In the lab, ZnSiAs2 (I-42d) shows a = 5.61, c = 10.88 Å. We ran r2SCANh on chalcopyrite ZnSiAs2 (I-42d) and found that its a is 5.601 Å and its unit-cell parameter c is 10.898 Å. Experimentally, ScAu (Pm-3m) has a = 3.37 Å (CsCl type, 298 K). We ran vdW-DF3-opt2 on ScAu (Pm-3m) and found that its a is 3.372 Å. In experiments on BeH2 (Ibam), a = 4.16, b = 9.082, c = 7.707 Å (diffraction, on the paper's own axes). When alpha-BeH<sub>2</sub> is calculated with rev-vdW-DF2, the a is 4.083 Å, the lattice parameter b is 8.955 Å and the unit-cell parameter c is 7.627 Å. Experimentally, LiCrGe2O6 (P21/c) has a = 9.792, b = 8.715, c = 5.335 Å (monoclinic pyroxene, low-temperature, 2 K, neutron powder diffraction, on the paper's own axes). When LiCrGe2O6 (P21/c) is calculated with vdW-DF-cx, the a is 9.597 Å, the lattice parameter b is 8.689 Å, the unit-cell parameter c is 5.321 Å and the lattice parameter β is 103.08 degrees. In the lab, Be3Al2Si6O18 (P6/mcc) shows a = 9.215, c = 9.192 Å (beryl). When Be<sub>3</sub>Al<sub>2</sub>Si<sub>6</sub>O<sub>18</sub> (P6/mcc, #192) is calculated with LAK, the a is 9.228 Å and the unit-cell parameter c is 9.194 Å. Experimentally, CeSi (Pnma) has a = 8.301, b = 3.966, c = 5.965 Å (295 K, neutron powder diffraction, on the paper's own axes). When CeSi (Pnma, #62) is calculated with optB88-vdW, the a is 8.227 Å, the lattice parameter b is 3.899 Å and the unit-cell parameter c is 5.884 Å. Measurements on CuTe (Pmmn) find a = 3.154, b = 4.093, c = 6.962 Å (vulcanite, orthorhombic Pmmn, on the paper's own axes). When vulcanite CuTe (Pmmn) is calculated with LAK, the a is 3.368 Å, the lattice parameter b is 4.093 Å and the unit-cell parameter c is 7.407 Å. Measurements on YNiC2 (Amm2) find a = 3.573, b = 4.508, c = 6.035 Å (orthorhombic CeNiC2-type, Amm2 setting, powder XRD, on the paper's own axes). We ran revPBE+D3 on YNiC<sub>2</sub> (Amm2, #38) and found that its a is 3.528 Å, its lattice parameter b is 4.490 Å and its unit-cell parameter c is 5.967 Å. As measured, CsOs2O6 (Fd-3m) has a = 10.149 Å (β-pyrochlore). When CsOs<sub>2</sub>O<sub>6</sub> (Fd-3m, #227) is calculated with r2SCAN+D3, the a is 10.134 Å. As measured, Ag2In2GeSe6 (Cc) has a = 12.692, b = 7.492, c = 12.644 Å (on the paper's own axes). When Ag<sub>2</sub>In<sub>2</sub>GeSe<sub>6</sub> (Cc, #9) is calculated with r2SCAN+rVV10, the a is 12.758 Å, the lattice parameter b is 7.512 Å, the unit-cell parameter c is 12.707 Å and the lattice parameter β is 109.69 degrees. Experimentally, SiC (F-43m) has a = 4.36 Å (3C, 300 K). When 3C-SiC (F-43m) is calculated with revPBE, the a is 4.396 Å. Experimentally, AgAsSe2 (R-3m) has a = 3.915, c = 20.376 Å (diffraction). When AgAsSe2 (R-3m) is calculated with PBE+D3, the a is 3.870 Å and the unit-cell parameter c is 19.253 Å. As measured, TmAs (Fm-3m) has a = 5.711 Å (NaCl type). When rock-salt TmAs is calculated with rev-vdW-DF2, the a is 5.700 Å. As measured, BaF2 (Fm-3m) has a = 6.2 Å (cubic, 300 K). When frankdicksonite (BaF<sub>2</sub>) is calculated with PBEsol, the a is 6.138 Å. In experiments on Pb2VO2(SeO3)2Cl (P21), a = 8.333, b = 5.317, c = 10.71 Å (single crystal, 293 K, single-crystal X-ray diffraction, on the paper's own axes). When Pb<sub>2</sub>VO<sub>2</sub>(SeO<sub>3</sub>)<sub>2</sub>Cl (P2<sub>1</sub>, #4) is calculated with MS2, the a is 8.404 Å, the lattice parameter b is 5.282 Å, the unit-cell parameter c is 10.762 Å and the lattice parameter β is 112.23 degrees. Experiment gives PtSe2 (P-3m1) a = 3.724, c = 5.062 Å (trigonal, C6). When PtSe<sub>2</sub> (P-3m1, #164) is calculated with B3LYP (remark: it relaxed far from the starting structure), the a is 3.757 Å and the unit-cell parameter c is 9.894 Å. In experiments on CoS2 (Pa-3), a = 5.534 Å (298 K, precision X-ray powder diffraction). We ran r2SCAN+D3 on CoS<sub>2</sub> (Pa-3, #205) and found that its a is 5.494 Å. In experiments on TlHgCl3 (Pnma), a = 9.16, b = 4.355, c = 14.04 Å (powder X-ray diffraction, on the paper's own axes). We ran PBE on TlHgCl<sub>3</sub> (Pnma, #62) (remark: it relaxed far from the starting structure) and found that its a is 10.090 Å, its lattice parameter b is 4.536 Å and its unit-cell parameter c is 14.309 Å. Experiment gives Rh2FeSn (I4/mmm) a = 4.15, c = 6.91 Å. When Rh<sub>2</sub>FeSn (I4/mmm, #139) is calculated with revPBE, the a is 4.176 Å and the unit-cell parameter c is 7.110 Å. Experimentally, CdTe (F-43m) has a = 6.464 Å (zincblende). When zinc-blende CdTe (F-43m) is calculated with revTPSS, the a is 6.550 Å. When AlBr<sub>3</sub> (P2<sub>1</sub>/c, #14) is calculated with LDA, the a is 7.118 Å, the lattice parameter b is 6.751 Å, the unit-cell parameter c is 9.774 Å and the lattice parameter β is 95.84 degrees. In the lab, CuAlS2 (I-42d) shows a = 5.32, c = 10.43 Å (chalcopyrite, 298 K). When chalcopyrite CuAlS2 (I-42d) is calculated with r2SCANh, the a is 5.304 Å and the unit-cell parameter c is 10.462 Å. Measurements on SnSe2 (P-3m1) find a = 3.81, c = 6.14 Å (single crystal). When 1T-SnSe2 (P-3m1) is calculated with HSEsol, the a is 3.791 Å and the unit-cell parameter c is 6.365 Å. We ran MS2 on inverse spinel MgIn<sub>2</sub>S<sub>4</sub> (Imma, #74) and found that its a is 7.644 Å, its lattice parameter b is 7.574 Å and its unit-cell parameter c is 10.702 Å. As measured, Ca2N (R-3m) has a = 3.62 Å. We ran r²SCAN on Ca<sub>2</sub>N (R-3m, #166) and found that its a is 3.589 Å and its unit-cell parameter c is 19.301 Å. Experiment gives Ba2In2Se5 (Pbca) a = 12.225, b = 13.657, c = 13.182 Å (diffraction, on the paper's own axes). When Ba<sub>2</sub>In<sub>2</sub>Se<sub>5</sub> (Pbca, #61) is calculated with r2SCANh, the a is 12.346 Å, the lattice parameter b is 13.782 Å and the unit-cell parameter c is 13.313 Å. Experimentally, FePt3 (Pm-3m) has a = 3.87 Å. We ran r2SCAN0 on L12 FePt<sub>3</sub> (Pm-3m, #221) and found that its a is 3.879 Å. Experimentally, CsH (Fm-3m) has a = 6.389 Å (rock-salt). When rock-salt CsH (Fm-3m, #225) is calculated with MS2, the a is 6.389 Å. Experimentally, Ba4Ge3S9Cl2 (P63) has a = 9.82, c = 12.054 Å (293 K, diffraction). We ran r2SCAN+rVV10 on Ba4Ge3S9Cl2 (P63) and found that its a is 9.787 Å and its unit-cell parameter c is 12.058 Å. In the lab, LaPt (Cmcm) shows a = 3.974, b = 11.037, c = 4.558 Å (on the paper's own axes). We ran r²SCAN on LaPt (Cmcm) and found that its a is 3.992 Å, its lattice parameter b is 11.156 Å and its unit-cell parameter c is 4.557 Å. In the lab, TiNi (Pm-3m) shows a = 3.01 Å (CsCl type). When CsCl-type TiNi is calculated with optB88-vdW, the a is 3.000 Å. When Na2O (Fm-3m) is measured, a = 5.56 Å (fcc, 298 K). We ran vdW-DF3-opt2 on antifluorite Na<sub>2</sub>O and found that its a is 5.528 Å.